* YCaSe2 (space group R-3m, rhombohedral): AM05 formation energy from the elements -2.0 eV/atom
* Pd4AuDy (space group F-43m, cubic): PBEsol density ρ 12.85 g/cm3, mean nearest-neighbour distance 2.763 Å, lattice constant a 7.403 Å, mean bond length between the Dy site and its 16 nearest neighbours 3.104 Å
* MnScGe (space group P4/nmm, tetragonal): HSE06 volume per atom 18 A^3/atom
* FePb2C6N6 (space group P-3): rVV10 volume per atom 16 A^3/atom
* CsPCl6 (space group F-43m): PBEsol Hill shear modulus 1.95 GPa, polycrystalline Young's modulus (Hill) 5.24 GPa, C11 6.95 GPa, C12 4.75 GPa, C44 2.87 GPa
* PbMgBa6O2 (space group Fm-3m, cubic), ε_biax = +2% in the (001) plane, all other strains zero: PBEsol N(E) within ~0.2 eV of E_F 0.975 states/eV per atom, strain energy 5.817 meV per atom, mean in-plane stress σ_∥ (positive = tensile) 1.355 GPa
* KTlPb2Br6 (space group R3): r2SCAN CBM effective mass 0.84 m_e
* OsCs2Cl2Br4 (space group I4/mmm, tetragonal): BLYP net magnetization 0.2 μ_B/atom
* PtW3S6Se2 (space group C2/m, monoclinic): r2SCAN+rVV10 N(E) within ~0.4 eV of E_F 0.369 states/eV per atom
* MnLi2SiO4 (space group Pmn21, orthorhombic): PBE+U lattice constant a 6.369 Å, b-axis length 5.426 Å, c lattice constant 5.035 Å [observed: a = 6.31, b = 5.394, c = 5.019 Å (powder, on the paper's own axes)]
* MgCdSe2 (space group Amm2), on the lattice of MgCdTe2: HSE06 theoretical lowest direct bandgap 1.911 eV, Hill shear modulus 10.76 GPa, polycrystalline Young's modulus (Hill) 25.03 GPa, Poisson's ratio (Hill) 0.163, aggregate compressional wave velocity V_P 2.775 km s⁻¹, transverse sound velocity v_t of the polycrystalline aggregate 1.760 km s⁻¹
* NiCo3Ta4 (space group Amm2, orthorhombic): r2SCAN lowest zone-center optical phonon frequency (negative if imaginary) -26.35 cm-1
* Mo2Y5O12 (space group C2/m, monoclinic), +3% strain along [100], no Poisson relaxation: HSE06 net magnetization 0.1 μ_B/atom
* HfPt2Ni (space group I4/mmm): PBEsol+DMFT largest local d moment surviving at long times in the paramagnet 0.196 μB, largest instantaneous d-shell magnetic moment 1.018 μB, quasiparticle mass enhancement 1.359
* Zn2AgHf (space group Fm-3m, cubic): PET-OMat-S (machine-learned potential) (remark: without LO-TO splitting) highest optical phonon frequency at Γ 175 cm-1
* PtCo2 (space group P-3m1, trigonal): MACE-MPA-0 (machine-learned potential) volume per atom 13 A^3/atom
* ZrBaP2 (space group P4/nmm, tetragonal): HSE06 N(E) within ~0.2 eV of E_F 0.062 states/eV per atom
* Ga4InAs3Sb2 (space group R3m, rhombohedral): LDA (remark: doubtful: it includes the strain energy of another functional's geometry) formation energy from the elements -0.2 eV/atom
* Sn2CuNi8Au (space group P3m1, trigonal): AM05 (remark: doubtful: it includes the strain energy of another functional's geometry) formation energy from the elements -0.1 eV/atom
* MoTaN (space group P4/nmm, tetragonal), uniaxially strained by +1% along [001]: r2SCAN average transverse strain -0.225 %
* Pt3Nb4Ti (space group Cmmm, orthorhombic): r2SCAN N(E) within ~0.2 eV of E_F 0.846 states/eV per atom
* CoAlRu (space group Pmm2, orthorhombic): PBEsol (remark: not the ground state) R(589 nm) 64.24 %, index of refraction at 589 nm 3.490, k at 589 nm 4.345, index of refraction at 193 nm 1.492, k at 193 nm 2.043
* Al4NiCoRh2 (space group R-3m, rhombohedral): PET-OMat-S (machine-learned potential) (remark: doubtful: the cell is unstable against strain in DFT) C44 38.60 GPa, Poisson's ratio (Hill) 0.397, aggregate compressional wave velocity V_P 5.682 km s⁻¹, transverse sound velocity v_t of the polycrystalline aggregate 2.344 km s⁻¹, θ_D from elastic constants 337.8 K
* Nb7C2N5 (space group Immm, orthorhombic), Immm ordering, 29% unlike pairs: MACE-MPA-0 (machine-learned potential) formation energy from the elements -0.8 eV/atom